Calculated properties

According to DFT-PBEsol, Mg<sub>2</sub>SSe in P-4m2, no. 115 has a wavenumber of the lowest-lying optical phonon at the Brillouin zone centre (negative if imaginary) of 96.65 1/cm. At the SevenNet-0 (machine-learned potential) level, the magnesium aluminum zirconium oxide MgAl<sub>2</sub>ZrO<sub>6</sub> in Imm2, no. 44 shows a formation enthalpy of -2.98 eV atom⁻¹. At the PET-OMat-S (machine-learned potential) level, the tantalum chromium carbide Ta<sub>4</sub>CrC<sub>5</sub> in R-3m, no. 166 (remark: without LO-TO splitting) shows a maximum zone-center phonon frequency (no LO-TO splitting) of 648 1/cm. According to DFT-PBEsol, In<sub>4</sub>As<sub>3</sub>Sb in Cm, no. 8 (+0.8% uniaxial strain along [100]) has a calculated band gap of 0.00 eV. According to GFN1-xTB (tight binding), the indium gallium phosphide In<sub>2</sub>GaP<sub>3</sub> in P3m1, no. 156 has an elastic tensor component C<sub>44</sub> of 26.46 GPa, a Poisson's ratio (Voigt–Reuss–Hill average) of 0.315, an empirical Vickers hardness estimate of 4.469 GPa, an aggregate compressional wave velocity V<sub>P</sub> of 5.012 km/s, a speed of sound (shear waves, polycrystal) of 2.604 km/s and a Debye temperature derived from elastic moduli of 297.2 K. At the MACE-MPA-0+D3(BJ) (machine-learned potential) level, InGa<sub>3</sub>Se<sub>2</sub>S<sub>2</sub> in P3m1, no. 156 shows a volume per atom of 24.7 Å3/atom. According to rigid-ion Morse (force field), Zr<sub>3</sub>GeO<sub>8</sub> in Amm2, no. 38 has a volume per atom of 10.8 Å3/atom. In the lab, Zr3GeO8 (I-42m) shows a volume of 10.91 Å³/atom (diffraction). At the DFT-r2SCAN level, InAlPAs in Pm, no. 6 shows a calculated E<sub>g</sub> (direct) of 1.483 eV. According to SevenNet-l3i5 (machine-learned potential), the sodium aluminum germanide NaAlGe in P4/nmm, no. 129 has a formation enthalpy of -0.21 eV atom⁻¹. According to DFT-r2SCAN, the sodium gold sulfide NaAu<sub>3</sub>S<sub>2</sub> in C2/m, no. 12 has a formation enthalpy of -0.31 eV atom⁻¹. At the DFT-PBEsol level, the gold antimonide AuSb<sub>4</sub> in C2/c, no. 15 (remark: without LO-TO splitting) shows a maximum zone-center phonon frequency (no LO-TO splitting) of 146 1/cm. At the PBEsol+U level, HfZrSi2O8 in I-4 shows an average electron effective mass of 6.19 mₑ.